When a nanosheet of hafnium zirconium selenide HfZrSe$_{4}$ (ε$_{yy}$ = +2.4%, other strain components zero, y in-plane and ⊥ shortest lattice vector) is calculated with HSEsol, the ionization potential (IP) is 6.09 eV.
We ran DFT-LDA on CaCu5-type LaCo5 [P6/mmm] (-1% biaxial strain in the (0001) plane) and found that its magnetic moment per atom is 1.10 μ_B/atom. Experiment gives unstrained LaCo5 (P6/mmm) a net moment of 1.41 μB/atom (at 4.2 K, by magnetisation measurements).
When tungsten triselenide [P4/ncc, No. 130] is calculated with r²SCAN+D3(BJ), the cell length a is 6.174 Å, the unit-cell parameter c is 11.99 Å, the volumetric mass density is 6.114 g/cm^3, the average nearest-neighbor distance ⟨d$_{NN}$⟩ is 2.345 Å, the smallest first-neighbour distance of tungsten is 2.238 Å and the maximum distance from W to its first-shell neighbors is 2.453 Å.
When ferroelectric LiNbO3 [R3c] (-1.5% biaxial strain in the (10-10) plane, other dimensions held) is calculated with DFT (PBEsol), the strain energy is 5.034 meV atom⁻¹ and the half-trace of the in-plane stress tensor (compression negative) is -4.689 GPa.
When As$_{2}$In$_{3}$Sb [I$\bar{4}$m2, No. 119] is calculated with SevenNet-0 (machine-learned potential), the atomic volume is 31.8 Å³ per atom.
We ran r2SCAN meta-GGA on the tungsten molybdenum selenide WMoSe$_{6}$ [P4/mmm, No. 123] and found that its average DOS within approximately ±0.2 eV of the Fermi level is 0.732 states/eV per atom.
When the Ho-Co-Sn compound Ho$_{3}$Co$_{8}$Sn$_{4}$ [P6$_{3}$mc, No. 186] is calculated with DFT (PBE), the atomic volume is 16.9 Å³ per atom.
We ran DFT-LDA on AlAsGaP [P3m1, No. 156] (+0.5% biaxial strain parallel to (0001)) and found that its hole eff. mass (directional harmonic avg.) is 0.205 mₑ, its strain energy is 0.590 meV atom⁻¹ and its half-trace of the in-plane stress tensor (compression negative) is 0.927 GPa.